Simulation summary

hexagonal B1 Ni1 Ta1 in P6̄2m, hexagonal
functional: DFT (PBE)
B0: 269 GPa

monoclinic B8 Hg6 O15 in P2/c, monoclinic
functional: r2SCAN+rVV10
B0: 40 GPa

tetragonal Cd1 Ni4 Sc5 in P4/mmm, tetragonal
functional: r2SCAN meta-GGA
B0: 101 GPa

beta-Si₃N₄
functional: r2SCAN meta-GGA
B0: 255 GPa
experiment: bulk modulus = 270 GPa (equation of state)

Ba4Mo13O14N7 in R-3m
functional: r2SCAN meta-GGA
B0: 207 GPa

monoclinic Na2 Ni1 O12 Ti5 in Pm, monoclinic
functional: r2SCAN+rVV10
B0: 79 GPa

CaPt2AuSi in P4/nmm
functional: r2SCAN meta-GGA
B0: 134 GPa

MgW2O6 in P42/mnm
functional: r2SCAN meta-GGA
B0: 209 GPa

tetragonal Ga2 Gd4 O1 in I4/mmm, tetragonal
functional: r2SCAN meta-GGA
B0: 73 GPa

Ta3BAs2 in P63/mmc
functional: DFT (PBE)
B0: 192 GPa

monoclinic C1 Cl2 O3 Rb1 Tl3 in Pm, monoclinic
functional: r2SCAN+rVV10
B0: 24 GPa

cubic Au2 Gd1 In1 in Fm3̄m, cubic
functional: DFT (PBE)
B0: 83 GPa

monoclinic B10 Ho3 W2 in C2/m, monoclinic
functional: DFT (PBE)
B0: 227 GPa

cubic Cr6 S1 Si1 in Pm3̄, cubic
functional: DFT (PBE)
B0: 243 GPa

tetragonal In1 Lu2 Ni2 in P4/mbm, tetragonal
functional: r2SCAN meta-GGA
B0: 98 GPa

hexagonal Ga4 Y1 Yb1 in P6/mmm, hexagonal
functional: r2SCAN meta-GGA
B0: 69 GPa